beta-TlB3O5: theory against experiment

Volume: calculated: r2SCAN+rVV10 11.76 Å³/atom; r2SCAN meta-GGA 12.29 Å³/atom | experiment: 12.18 Å³/atom (diffraction)